First-principles data

With r²SCAN, we obtain for SnSi5C4Ge2 [R3] a hole effective mass mh* harmonically averaged over directions of 0.396 mₑ.

Calculations on IrCo2Ni [P3m1] (+0.5% uniaxial strain along [1-100]) with GGA-PBE yield a mean transverse normal strain of -0.145 %.

Calculations on PbSrTi2O6 [P4mm] with GGA-PBEsol (remark: doubtful) yield a hole effective mass mh* harmonically averaged over directions of 1.458 mₑ.

With GGA-PBE, we obtain for SbMnO3 [I4mm] a calculated bandgap energy of 0.00 eV.

Calculations on PtBiTe [P213] (+1% biaxial strain in the (001) plane, other dimensions held) with SevenNet-0 (machine-learned potential) yield an E_strain of 2.723 meV per atom and a ⟨σ∥⟩ (tension positive) of 1.662 GPa.

Calculations on GaAl [Aem2] with GGA-PBE yield a bulk elastic modulus of 58 GPa.

Calculations on MoSiC2 [P63mc] (+2% biaxial strain in the (0001) plane) with PW91 (remark: doubtful: the average over energy may be far from the value at the Fermi level itself, and can even change the other way) yield a DOS within ~0.2 eV of EF of 0.352 states/eV per atom.

Calculations on rutile TiO2 [P42/mnm] (+1.5% biaxial strain in the (001) plane, other dimensions held) with GGA-PBE (remark: without LO-TO splitting) yield a highest optical phonon frequency at Γ of 741 cm-1. When unstrained TiO2 (P42/mnm) is measured, the highest zone-centre phonon is 828 cm⁻¹ (300 K, polarised Raman).

With GGA-PBE, we obtain for Ti5Nb2N7 [C2/m] a lowest Γ-point phonon frequency excluding acoustic modes (imaginary reported as negative) of 127.8 cm-1.

Calculations on InAlPSb [R3m] (+2% biaxial strain in the (0001) plane, other dimensions held) with DFT-LDA (remark: doubtful: the result may owe much to the strain of another method's geometry) yield a calculated bandgap energy of 0.00 eV.

With DFT-LDA, we obtain for TiGeSe4 [P2/m] a total DOS at the Fermi energy of 0.355 states/eV per atom.

Calculations on TaVS5 [Pm] with GGA-PBE yield a D_calc of 4.191 g/cm³, an average nearest-neighbor distance ⟨dNN⟩ of 2.325 Å, a unit cell dimension a of 4.632 Å, a b-axis lattice constant of 4.434 Å, a lattice constant c of 7.608 Å and a β angle of the conventional unit cell of 96.00 degrees.

Calculations on Se [P3121] with PBE+D3(BJ) yield a unit cell dimension a of 4.060 Å, a lattice constant c of 5.136 Å, a D_calc of 5.366 g/cm³, an average nearest-neighbor distance ⟨dNN⟩ of 2.444 Å and a min. NN distance for Se of 2.444 Å. Measurements on it find a = 4.364, c = 4.959 Å (metallic, hexagonal A8, 298 K) and a density of 4.79 g/cm³ (hexagonal (metallic)).

Calculations on Au2HgSiTe4 [I-42m] with GGA-PBEsol yield a volume of 30.3 Å³ per atom.

With DFT-LDA, we obtain for bcc Ti a volume of 15.9 Å³ per atom. In experiments on Ti (Im-3m), the volume is 17.68 Å³/atom (298 K, diffraction).

Calculations on CsGa7 [R-3m] with r²SCAN yield a unit cell dimension a of 6.636 Å, a lattice constant c of 28.95 Å, a D_calc of 5.603 g/cm³, an average nearest-neighbor distance ⟨dNN⟩ of 2.724 Å, a minimum distance from Cs to its nearest neighbors of 3.779 Å and a maximum first-shell bond length around cesium of 4.361 Å. As measured, it has a = 6.62, c = 29.045 Å (diffraction).

Calculations on hcp Co with revPBE (remark: without LO-TO splitting) yield a highest optical phonon frequency at Γ of 216 cm-1.

Calculations on CoPtCu [P3m1] with EAM (force field) yield a bulk elastic modulus of 169 GPa.

With DFT-LDA, we obtain for an isolated sheet of MoSSe (+3% biaxial strain in its plane) (remark: doubtful) an IP of 5.55 eV.

Calculations on KO3Cl phase II with r²SCAN (remark: doubtful) yield a lattice constant c of 8.504 Å.

With GGA-PBEsol, we obtain for FeB-type TiSi (-0.5% uniaxial strain along [010]) a unit cell dimension a of 6.467 Å, a b-axis lattice constant of 3.604 Å, a lattice constant c of 4.967 Å, a D_calc of 4.358 g/cm³, an average nearest-neighbor distance ⟨dNN⟩ of 2.465 Å and a minimum distance from Si to its nearest neighbors of 2.386 Å. When TiSi (Pnma) is measured, a = 6.55, b = 3.64, c = 4.99 Å (published cell of synthetic TiSi, on the paper's own axes). When unstrained TiSi (orthorhombic, Pnma) is measured, the density is 4.34 g/cm³ (printed as specific gravity).

Calculations on rutile SnO2 [P42/mnm] with HSE06@PBE yield a calculated Eg (direct) of 2.344 eV. In the lab, it shows a band gap of 3.5 eV (n-type electrode).

With GGA-PBEsol, we obtain for HfZr2TiO8 [C222] (+3% shear strain between [010] and [100]) a lowest Γ-point phonon frequency excluding acoustic modes (imaginary reported as negative) of 88.93 cm-1, a one-third of the trace of the high-frequency dielectric tensor of 4.875 and a zero-frequency electronic refractive index (directional average) of 2.208.

With PET-OMat-S (machine-learned potential), we obtain for AgCrSe2 [R3m] (+1.5% biaxial strain in the (11-20) plane) a volume of 21.9 Å³ per atom. When unstrained AgCrSe2 (R3m) is measured, the volume is 20.66 Å³/atom (4 K, diffraction).

Calculations on Pt6InBi [P4/mmm] with GGA-PBE yield a D_calc of 17.92 g/cm³, an average nearest-neighbor distance ⟨dNN⟩ of 2.866 Å, a unit cell dimension a of 4.103 Å, a lattice constant c of 8.224 Å and a mean Bi-site bond distance (CN = 12) of 2.938 Å.

Calculations on Sn3GeSi2N8 [Pm] (+1.5% biaxial strain in the (100) plane) with GLLB-SC (remark: doubtful) yield a hole effective mass mh* harmonically averaged over directions of 2.127 mₑ.

Calculations on Li2TaNbSe6 [R3] with PW91 yield a calculated bandgap energy of 0.39 eV.

With DFT-LDA, we obtain for TiVO4 [P21/c] (+1% biaxial strain in the (001) plane) (remark: doubtful) a DOS within ~0.4 eV of EF of 0.460 states/eV per atom and a near-EF spin polarization of 58.56 %.

Calculations on BaCaHf2O6 [P4/mmm] (on the lattice of BaSrHf2O6) with rev-vdW-DF2 yield a calculated Eg (direct) of 3.688 eV.

Calculations on HfWCN [Pmn21] (on the lattice of NbWCN) with DFT-LDA yield a DOS within ~0.2 eV of EF of 0.613 states/eV per atom.

With GGA-PBEsol, we obtain for ilmenite-type ZnGeO3 [R-3] (at 4.5 GPa) a volume of 9.7 Å³ per atom.

With DFT-LDA, we obtain for TaAsI [P-6m2] a formation enthalpy of -0.21 eV/atom.